[rev-vdW-DF2] Co3Fe in Pmm2, +1% biaxial strain in the (001) plane, other dimensions held: density of states within about 0.2 eV of the Fermi energy = 1.159 states/eV per atom, ⟨v_F⟩ = 2.184 10⁵ m/s, spin polarization near the Fermi level = -58.26 %, maximum atom-resolved spin moment = 2.401 μ_B, strain energy E_s = 3.224 meV atom⁻¹, average in-plane stress (σ_xx + σ_yy)/2 (tensile > 0) = 4.483 GPa
[DFT (PBE)] VTiCoSi2 in I-4m2, on the lattice of ZrTiCoSi2: density of states within about 0.2 eV of the Fermi energy = 1.093 states/eV per atom, spin polarization near the Fermi level = 65.77 %, maximum atom-resolved spin moment = 1.919 μ_B
[DFT-LDA] rock-salt TaC in Fm-3m: density of states within about 0.2 eV of the Fermi energy = 0.308 states/eV per atom, ⟨v_F⟩ = 9.666 10⁵ m/s, shear modulus (VRH average) = 239.8 GPa, Hill Young's modulus E_H = 588.7 GPa, elastic stiffness constant C11 = 812.8 GPa, elastic stiffness constant C12 = 134.1 GPa; vs experimental value: shear modulus 220 GPa (B1, 300 K), Young's modulus 560 GPa, C11 595 GPa (B1, single crystal, ultrasonics), C12 150 GPa (B1, single crystal, neutron data)
[DFT (PBEsol)] Cu3Au-type Zn3Mn (remark: not the ground state): density of states within about 0.2 eV of the Fermi energy = 0.584 states/eV per atom, ⟨v_F⟩ = 4.840 10⁵ m/s, spin polarization near the Fermi level = -28.03 %, maximum atom-resolved spin moment = 2.852 μ_B; vs experimental value: Zn3Mn (α): ordered moment 2.5 μB (for Mn, neutron diffraction)
[DFT (PBEsol)] SnCdO3 in C2/m, -3.6% biaxial strain in the (001) plane: V/N = 14 Å³ per atom
[PET-MAD-S 1.6 (machine-learned potential)] ZnHg2N2 in I4/mmm: bulk modulus K = 91 GPa
[DFT (PBEsol)] thortveitite-type Er2Si2O7: net magnetization = 0.5 μB per atom
[DFT-LDA] Au2SrSe4 in I41/a: lattice constant a = 7.363 angstrom, c = 12.50 angstrom, density = 7.814 g/cc, mean distance to the closest neighbouring atom = 2.545 angstrom
[MACE-MPA-0 (machine-learned potential)] ZrHfS3O in Amm2: V/N = 20 Å³ per atom
[PBE0@PBE] Mg2CdZnO4 in P3m1, +6.75% shear strain between [1-100] and [0001]: computed energy band gap = 3.1 eV
[r2SCAN+D3(BJ)-ATM] ordered Mg0.5Zn0.5O in Pmc21, +2% uniaxial strain along [100]: mean electronic dielectric constant ε_∞ = 3.401, direction-averaged n(0) = 1.844
[PBE+D3(BJ)] Ga7AlP3As5 in Cm: hole effective mass (harmonic mean over directions) = 0.125 m_0
[DFT (PBEsol)] NbZrHf2O8 in P-4m2, -0.5% biaxial strain in the (110) plane: lattice constant a = 3.552 angstrom, c = 10.14 angstrom, density = 8.687 g/cc, mean distance to the closest neighbouring atom = 2.058 angstrom, shortest O–neighbor distance in the first coordination shell = 2.040 angstrom, maximum distance from O to its first-shell neighbors = 2.589 angstrom
[MACE-MPA-0 (machine-learned potential)] Sn6Cu2Au3Co in P-3m1: formation energy per atom = -0.1 eV atom⁻¹
[DFT (PBE)] Mg2SiO4 in Fd-3m: hole effective mass (harmonic mean over directions) = 2.916 m_0
[MACE-MPA-0 (machine-learned potential)] Li2NiCo3O8 in R3m, at 4.5 GPa: V/N = 9 Å³ per atom
[DFT (r2SCAN)] NiPtV in Pmmm, +3% biaxial strain in the (001) plane: density of states within about 0.2 eV of the Fermi energy = 0.845 states/eV per atom
[DFT (PBE)] SnRu2Sr3O9 in P4/mmm: V/N = 13 Å³ per atom
[hybrid DFT (HSE06)] BiAgO2 in P4mm, at 1.5 GPa: computed E_g^dir = 1.492 eV
[DFT (PBE)] Ru3FeNi4 in R-3m: density of states within about 0.2 eV of the Fermi energy = 1.453 states/eV per atom, spin polarization near the Fermi level = -14.78 %, maximum atom-resolved spin moment = 2.523 μ_B
[DFT (PBE)] ZrMg4SiO8 in C2/m (remark: doubtful): hole effective mass (harmonic mean over directions) = 3.577 m_0
[DFT (PBEsol)] Sn6CuAu5 in P-3m1, -1.6% biaxial strain in the (0001) plane: V/N = 21 Å³ per atom
[PET-OMat-S (machine-learned potential)] V2Te3 in R-3, -1% biaxial strain in the (0001) plane: V/N = 25 Å³ per atom
[PW91] B2 FeCo: net magnetization = 2.2 μB per atom; vs experimental value: saturation moment per atom 2.4 μB (nearly complete atomic order)
[GLLB-SC] Cu2AuI3 in P3m1, +1.2% uniaxial strain along [11-20]: electron effective mass m* = 0.14 m_0
[LDA (VWN)] CoW2 in Fmmm, on the lattice of Fe2Co: density of states within about 0.2 eV of the Fermi energy = 0.714 states/eV per atom, ⟨v_F⟩ = 4.941 10⁵ m/s
[PBE+D3(BJ)] AlInS3 in R-3c (remark: doubtful: it includes the strain energy of another functional's geometry): formation energy per atom = -0.8 eV atom⁻¹
[DFT (PBEsol)] ZnCd2S3 in C2, +1% biaxial strain in the (001) plane: maximum distance from S to its first-shell neighbors = 2.530 angstrom, strain along the (001) plane normal = -1.200 %
[DFT-LDA] Hf2ScKO6 in I-42m: hole effective mass (harmonic mean over directions) = 1.187 m_0
[PET-OMat-S (machine-learned potential)] shandite Pb2Ni3S2: V/N = 18 Å³ per atom; vs experimental value: volume 17.51 Å³/atom (diffraction)
[WC] ordered Mg0.25Cd0.5Hg0.25Te in Cm, -1.2% uniaxial strain along [001]: V/N = 34 Å³ per atom
[RPBE] WCoNiSi6 in P3m1, at 2.5 GPa: computed energy band gap = 0.0 eV